Benchmark for C7H7NO5S (P-1)

Volume. Calculations give 9.95 Å³/atom with r²SCAN+rVV10. Measurements give 10.45 Å³/atom (130 K, diffraction).